Calculated properties

ordered Cd$_{0.5}$Hg$_{0.5}$Te [Pmc2$_{1}$] / Stillinger-Weber (force field) / V/N: 34 Å³/atom
TiPtSiGe [Pmn21], (100) surface, 5.4 Å film / PET-OMAD-S (machine-learned potential) / surface formation energy: 1.6 J/m2
NbSeSI$_{2}$, atomically thin sheet / DFT (PBEsol) / IP: 5.2 eV
ordered Na$_{0.5}$Li$_{0.5}$NbO$_{3}$ [R3] / r2SCAN meta-GGA / largest normal-mode wavenumber at the simulation cell's Brillouin-zone center: 905.1 cm^-1 / energy of mixing ΔE$_{mix}$ (reference states: LiNbO$_{3}$ and NaNbO$_{3}$, both in space group R3c): 16.73 meV/atom
MgZnTe2 [P3m1], (11-20) surface, 13.4 Å film / PBE0@PBE / IP: 6.4 eV
ScCu2N2I [P-6m2], neutral Cu vacancy, 24-atom cell, from the pure elements / DFT (PBEsol) / ΔE$_{f}$: 1.1 eV
Zr$_{3}$Nb$_{2}$HfC$_{3}$N$_{3}$ [P31m] / SevenNet-l3i5 (machine-learned potential) / V/N: 12 Å³/atom
α-cristobalite silica / DFT (PBE) / effective mass of electrons: 0.54 m₀; vs measured: SiO2 (amorphous): electron mass = 0.5 m_e (film, tunnelling effective mass, thermally grown thin oxide, Fowler-Nordheim tunnelling)
indium bismuthide, (100) slab, approximately 10 Å thick, with As on the outermost Bi sites / DFT (PBE) / electronic DOS in a window of about ±0.2 eV centered on the Fermi energy: 0.296 states/eV per atom
(100)-oriented Sr$_{4}$As$_{2}$O surface [I4/mmm], 4.9 Å thick film / DFT (PBE) / surface formation energy: 0.5 J/m2
(111)-oriented fluorite-type Ga$_{2}$Au surface, 14.1 Å thick film / PBEsol+D3 (remark: doubtful: it includes the strain energy of another functional's geometry) / surface formation energy: 1.1 J/m2
(10-10)-oriented RhAgO$_{2}$ surface [P6$_{3}$/mmc], 10.6 Å thick film / DFT (PBEsol) / electron affinity χ: 4.7 eV
VWSi4 [Cmmm] / r2SCAN meta-GGA / unit cell dimension a: 4.490 Å / unit-cell parameter b: 7.778 Å / unit cell dimension c: 4.484 Å / crystal density: 7.362 g/cc / average nearest-neighbor distance: 2.567 Å / minimum interatomic distance: 2.538 Å
(110)-oriented MgAgAs-type PbAuY surface, 9.5 Å thick film / DFT (PBE) / surface formation energy: 1.0 J/m2
Li2Sn5 [P4/mbm], (100) surface, 5.1 Å film / DFT (PBEsol) / electron work function: 3.8 eV
ordered Hf$_{0.75}$Ti$_{0.25}$N [Pm-3m] / DFT-LDA (remark: doubtful: it includes the strain energy of another functional's geometry) / heat of formation: -2.4 eV atom⁻¹
AgNi [P4/mmm] / PW91 / maximum site-projected spin moment: 0.325 Bohr magnetons
In8I5Cl3, sheet / DFT (PBE) / average nearest-neighbor distance: 3.071 Å / thickness t measured between outermost atomic centres: 3.574 Å / unit cell dimension a: 13.60 Å / unit-cell parameter b: 13.65 Å / mean nearest-neighbour (NN) distance of iodine for a coordination number of 5: 3.403 Å / mean nearest-neighbour (NN) distance of chlorine for a coordination number of 5: 3.273 Å
D03 Fe3Co [Fm-3m] / WC (remark: doubtful: it includes the strain energy of another functional's geometry) / mixing energy relative to Fe and Co in the Im-3m structure: -43.89 meV/atom
delta-gallium selenide [P6$_{3}$mc], atomically thin sheet, N = 3 layers / HSE06@PBE / IP: 5.7 eV; vs measured: GaSe (P-6m2): ionisation energy = 5.4 eV (ultraviolet photoemission in ultrahigh vacuum)
GeSb$_{2}$SeTe$_{3}$ [R3m], atomically thin sheet, N = 2 layers / vdW-DF-cx (remark: doubtful) / electron work function: 5.9 eV
Hf2ReS3Se3, sheet / WC (remark: doubtful) / electronic DOS in a window of about ±0.4 eV centered on the Fermi energy: 0.556 states/eV per atom
ZrTiCu2 [P4/mmm] / DFT (PBE) / electronic DOS in a window of about ±0.2 eV centered on the Fermi energy: 1.214 states/eV per atom / average Fermi velocity: 2.316 10⁵ m/s / spin polarization near the Fermi level: 5.35 % / maximum site-projected spin moment: 0.365 Bohr magnetons
(10-11)-oriented A7 antimony surface, 7.2 Å thick film / DFT (PBEsol) / electronic DOS in a window of about ±0.2 eV centered on the Fermi energy: 0.152 states/eV per atom